First-principles data

Zr₂CoAuSn₂ (R3m, rhombohedral) by GGA-PBEsol => bulk modulus K 132 GPa
rock-salt caesium bromide by WC => bulk modulus K 14 GPa [observed: CsBr (cubic, Pm-3m): bulk modulus 16 GPa (293 K, polycrystal average from single-crystal data)]
Li₂In (Cmcm, orthorhombic) by r²SCAN => bulk modulus K 30 GPa
SnCdZn₂O₄ (P1, triclinic) by SevenNet-l3i5 (machine-learned potential) => bulk modulus K 89 GPa
CoVAsO₆ (Cc, monoclinic) by SevenNet-l3i5 (machine-learned potential) => bulk modulus K 51 GPa
Zr2SSe3 (P3m1), on the lattice of Sn2SSe3 by MACE-MPA-0+D3(BJ) (machine-learned potential) => bulk modulus K 26 GPa
AuBe (R3̄m, rhombohedral) by GGA-PBEsol => bulk modulus K 152 GPa
cubic titanium disulphide by GFN1-xTB (tight binding) => bulk modulus K 30 GPa [observed: TiS2 (P-3m1): bulk modulus 45.9 GPa (by x-ray diffraction under pressure)]